CsAu3S2 (P-3m1): calculated and measured properties

Volume. Experiment gives 28.11 Å³/atom (diffraction). Calculations give 26.96 Å³/atom with WC, 32.85 Å³/atom with SevenNet-0 (machine-learned potential), 28.71 Å³/atom with PET-OMAD-S (machine-learned potential), 33.24 Å³/atom with DFT-PBE, 28.6 Å³/atom with DFT-PBEsol, 31.94 Å³/atom with MS1, 27.83 Å³/atom with r²SCAN+rVV10, 29.33 Å³/atom with SCAN, 37.11 Å³/atom with rMS-RPBEl, 30.03 Å³/atom with DFT-r2SCAN, 33.13 Å³/atom with PET-OMat-S (machine-learned potential), 29.49 Å³/atom with HSEsol, 33.93 Å³/atom with MACE-MPA-0 (machine-learned potential) and 32.84 Å³/atom with DFT-HSE06.

Lattice constant a. In the lab it is 6.192 Å (diffraction). Calculations give 6.381 Å with DFT-HSE06, 6.315 Å with DFT-r2SCAN, 6.111 Å with DFT-PBEsol and 6.431 Å with DFT-PBE.

Lattice constant c. Measurements give 5.08 Å (single crystal, single-crystal diffraction). Calculations give 5.293 Å with DFT-PBEsol, 5.214 Å with DFT-r2SCAN, 5.587 Å with DFT-HSE06 and 5.608 Å with DFT-PBE.